Au-Ag compound Au$_{2}$Ag$_{3}$ (space group #12) / EAM (force field) / average volume per atom: 16.8 Å^3/atom
Cs2Na4CuAgO4 (space group Cmmm) / PBEsol+U / average volume per atom: 18.0 Å^3/atom
BaZn$_{2}$Sb$_{2}$ (barium zinc antimonide) (space group #62) / DFT-PBEsol / average volume per atom: 26.8 Å^3/atom
CdAt$_{2}$ (space group #164) / HSE06+D3 / average volume per atom: 39.5 Å^3/atom
Zr$_{2}$SeTe$_{2}$S (space group #8) / r2SCAN+D3(BJ) / average volume per atom: 28.0 Å^3/atom
Ir-Au-Sn compound IrAuSn$_{4}$ (space group #123) / DFT-PBEsol / average volume per atom: 22.9 Å^3/atom
TiNbGe (titanium niobium germanide) (space group #189) / MACE-MPA-0 (machine-learned potential) / average volume per atom: 16.3 Å^3/atom
Zr$_{2}$CuGe$_{4}$ (zirconium copper germanide) (space group #63) / DFT-r2SCAN / average volume per atom: 17.2 Å^3/atom
HgZn2Se2Te (space group P3m1) / DFT-r2SCAN / average volume per atom: 26.8 Å^3/atom
Hf$_{3}$TiAs$_{4}$ (hafnium titanium arsenide) (space group #156) / DFT-r2SCAN / average volume per atom: 19.2 Å^3/atom
ScAl4N5 (space group Imm2) / BEEF-vdW / average volume per atom: 11.4 Å^3/atom
RhZnSn (space group F-43m) / DFT-r2SCAN / average volume per atom: 18.7 Å^3/atom
SrPb$_{2}$Te$_{3}$ (strontium lead telluride) (space group #164) / SevenNet-l3i5 (machine-learned potential) / average volume per atom: 36.7 Å^3/atom
Fe-Ni compound Fe$_{2}$Ni$_{5}$ (space group #166) / EAM (force field) / average volume per atom: 11.1 Å^3/atom
Pt-Au-Sn compound PtAuSn$_{4}$ (space group #123) / DFT-PBEsol / average volume per atom: 23.6 Å^3/atom
SrMoO$_{4}$ (strontium molybdenum oxide) (space group #141) / DFT-PBEsol / average volume per atom: 16.5 Å^3/atom; vs measured: SrMoO4 (I41/a): volume = 14.64 Å³/atom (298 K, diffraction)